| formula | symmetry | case | functional | result | experiment |
|---|---|---|---|---|---|
| Cs2HfCl6 | Fm-3m | (111) surface, 11.9 Å film | HSE06@PBE | calculated minimum vertical band gap 5.864 eV | bulk Cs2HfCl6 (Fm-3m): optical gap = 5.6 eV (powder, photoluminescence excitation maximum of the intrinsic 375 nm emission) |
| ordered PdSi₀.₂₅Ge₀.₇₅ | No. 146 | - | revPBE | calculated electronic band gap 0.00 eV | - |
| HgZn2Te3 | P3m1 | (11-20) surface, 4.4 Å film | HSE06@PBE | calculated minimum vertical band gap 2.660 eV | - |
| GaIn₃As₂Sb₂ | No. 160 | - | GGA-PBE | calculated HOMO-LUMO gap 0.000 eV | - |